Simulation summary

Q: What does GW (G0W0@PBE) give for rocksalt CaTe (-3% (111) biaxial strain)?
A: The theoretical minimum vertical band gap is 3.680 eV.

Task: estimate the PBEsol+D3(BJ) result for InAlPAs in #25 (-1.5% (001) biaxial strain).
Answer: theoretical minimum vertical band gap 1.034 eV

Task: estimate the HSE06@PBE result for ordered In0.5Ga0.5N in #156 (+1.2% (0001) biaxial strain).
Answer: theoretical minimum vertical band gap 1.340 eV
Experimentally, In0.5Ga0.5N (alloy, wurtzite, P63mc) has a band gap of 1.75 eV (film, 295 K, optical absorption).

Q: What does HSE06+D3(BJ) give for CdHgSe2 in P3m1?
A: The theoretical minimum vertical band gap is 0.584 eV.

Task: estimate the PBE0 result for MgZn2Se2Te in #156 (fixed CdZn2Se2Te cell).
Answer: theoretical minimum vertical band gap 2.469 eV

Q: What does DFT-PBE give for 3C-GaP (-0.5% (001) biaxial strain)?
A: The theoretical minimum vertical band gap is 1.907 eV.
Experiment gives unstrained GaP (F-43m) a smallest direct gap of 2.9 eV (0 K).

Q: What does DFT-PBEsol give for sphalerite (ZnS)?
A: The theoretical minimum vertical band gap is 2.087 eV.
As measured, it has a band gap of 3.6 eV (sphalerite).

Task: estimate the HSE06@PBE result for Zn2STe in P3m1 (+2% biaxial strain in the (0001) plane).
Answer: theoretical minimum vertical band gap 1.090 eV

Task: estimate the HSE06@PBE result for zincblende AlAs in #216 (uniaxial strain ∥ [001]: -1.6%).
Answer: theoretical minimum vertical band gap 2.743 eV
Experimentally, unstrained AlAs (F-43m) has a smallest direct gap of 3.13 eV (Gamma-Gamma).

Task: estimate the DFT-PBE result for chalcopyrite AgAlSe2.
Answer: theoretical minimum vertical band gap 1.087 eV
In experiments on it, the band gap is 2.55 eV (chalcopyrite).

Q: What does hybrid DFT (HSE06) give for ordered Si0.5Sn0.5 in #187 (+1.5% (0001) biaxial strain)?
A: The theoretical minimum vertical band gap is 0.498 eV.

Q: What does DFT-PBE give for Rb2PdC2 in #164 (fixed K2PdC2 cell)?
A: The theoretical minimum vertical band gap is 1.699 eV.
When unstrained Rb2PdC2 (P-3m1) is measured, the smallest direct gap is 2.77 eV (powder, diffuse reflectance).

Q: What does GW (G0W0@PBEsol) give for wurtzite BeTe in P63mc?
A: The theoretical minimum vertical band gap is 3.771 eV.
Experiment gives BeTe (F-43m) a smallest direct gap of 4.2 eV.

Task: estimate the DFT-PBEsol result for AlB2N2P in #119.
Answer: theoretical minimum vertical band gap 1.104 eV

Task: estimate the GW (G0W0@PBE) result for BN in #216 (uniaxial strain ∥ [001]: +1.2%).
Answer: theoretical minimum vertical band gap 10.93 eV
Experimentally, BN (hexagonal (layered), P63/mmc) has a smallest direct gap of 6.42 eV (film, 300 K, photocurrent excitation spectroscopy).

Q: What does HSE06@PBE give for cubic Na3SbSe4 in I-43m (+1.5% biaxial strain in the (001) plane)?
A: The theoretical minimum vertical band gap is 2.002 eV.

Task: estimate the DFT-PBEsol result for ordered Ga0.5Al0.5N in #160.
Answer: theoretical minimum vertical band gap 2.533 eV

Task: estimate the HSE06@PBE result for β-cristobalite SiO2 in #122 (+2.25% (001) biaxial strain).
Answer: theoretical minimum vertical band gap 7.582 eV
In the lab, unstrained SiO2 (P42/mnm) shows an optical gap of 8.75 eV (single crystal, 290 K, optical absorption threshold).

Task: estimate the HSE06@PBE result for rocksalt CaSe.
Answer: theoretical minimum vertical band gap 4.119 eV
As measured, it has a smallest direct gap of 4.9 eV (at an unstated temperature).

Task: estimate the HSE06@PBE result for double perovskite Ba2MgWO6 in #225.
Answer: theoretical minimum vertical band gap 4.770 eV

Task: estimate the PBE+D4+U result for B3 ZnO (+2% (111) biaxial strain).
Answer: theoretical minimum vertical band gap 1.683 eV
In experiments on unstrained ZnO (zinc blende, F-43m), the band gap is 3.27 eV.

Task: estimate the HSE06@PBE result for BeHgS2 in #160.
Answer: theoretical minimum vertical band gap 1.874 eV

Q: What does DFT (LDA) give for wurtzite CdSe in #186?
A: The theoretical minimum vertical band gap is 0.462 eV.
Experimentally, CdSe (P63mc) has a band gap of 1.74 eV (hexagonal).

Task: estimate the SCAN result for Pb2CdS2Se in P-3m1.
Answer: theoretical minimum vertical band gap 0.987 eV

Task: estimate the r²SCAN0 result for cubic BaF2 in #225.
Answer: theoretical minimum vertical band gap 10.03 eV
As measured, BaF2 (Fm-3m) has a smallest direct gap of 11.0 eV (fluorite, single crystal, Γ15-Γ1 interband transition, above exciton peak, reflection spectra).

Task: estimate the GW (G0W0@PBE) result for YScInN3 in #156.
Answer: theoretical minimum vertical band gap 2.874 eV

Task: estimate the HSE06@PBE result for antifluorite Rb2Se in Fm-3m (-0.75% biaxial strain in the (001) plane).
Answer: theoretical minimum vertical band gap 2.981 eV

Q: What does GW (G0W0@PBE) give for rocksalt LiF (at p = 15 GPa)?
A: The theoretical minimum vertical band gap is 15.21 eV.
Experiment gives LiF (rock salt, Fm-3m) at ambient pressure a band gap of 13.7 eV (mostly low-temperature values).

Task: estimate the GW (G0W0@PBEsol) result for zinc-blende CdTe in F-43m (-1.5% biaxial strain in the (110) plane, other dimensions held).
Answer: theoretical minimum vertical band gap 1.398 eV
Measurements on unstrained CdTe (sphalerite, F-43m) find a band gap of 1.5 eV (at Γ).

Task: estimate the GW (G0W0@PBE) result for rutile MgF2 (at p = 6 GPa).
Answer: theoretical minimum vertical band gap 11.82 eV
Experimentally, MgF2 (P42/mnm) at ambient pressure has an optical gap of 11.8 eV (single crystal, approximate one-photon absorption edge).

Q: What does hybrid DFT (HSE06) give for rocksalt CsI?
A: The theoretical minimum vertical band gap is 4.935 eV.
As measured, CsI (Pm-3m) has a band gap of 6.1 eV (300 K, Tl-activated scintillator).

Q: What does LAK give for Ge-I (-0.75% (001) biaxial strain)?
A: The theoretical minimum vertical band gap is 0.248 eV.